Computed values

At the PBE+D3(BJ) level, ditantalum pentoxide (Ta2O5) (space group #11) (remark: doubtful) shows a lattice constant c of 6.903 Å and a β of the conventional cell of 90.42 °.

At the DFT-PBEsol level, WMoCo6 (space group #187) ((0001) in-plane biaxial strain of -0.5%) shows a volume of 11.1 Å³/atom.

At the MACE-MPA-0 (machine-learned potential) level, NiPt (space group #44) shows a formation energy of -0.07 eV/atom. Measurements on NiPt (P4/mmm) find a formation enthalpy of -19 kJ/mol (298 K, calorimetry).

According to PET-OMat-S+D3(BJ) (machine-learned potential), Bi6TeSe5 (space group P3m1) (+1% biaxial strain in the (0001) plane) has an energy relative to the unstrained cell of 0.761 meV/atom and a mean in-plane stress, positive in tension of 0.414 GPa.